DFT results

cadmium tin diphosphide chalcopyrite
functional: PBE
volume: 26.2 Å³ per atom

C14 Laves phase NbFe₂ (P6₃/mmc, no. 194)
functional: MACE-MPA-0 (a learned potential that was trained on PBE), at its own relaxed structure and not DFT's
volume: 13.3 Å³ per atom

fluorite-type praseodymium dihydride
functional: PET-OMat (a learned potential that was trained on PBE), at its own relaxed structure and not DFT's
volume: 14.2 Å³ per atom
experiment: volume = 13.99 Å³/atom (diffraction)

PbTaSe₂ (P6̄m2, no. 187)
functional: vdW-DF3-opt2
volume: 24.3 Å³ per atom
experiment: volume = 23.96 Å³/atom (diffraction)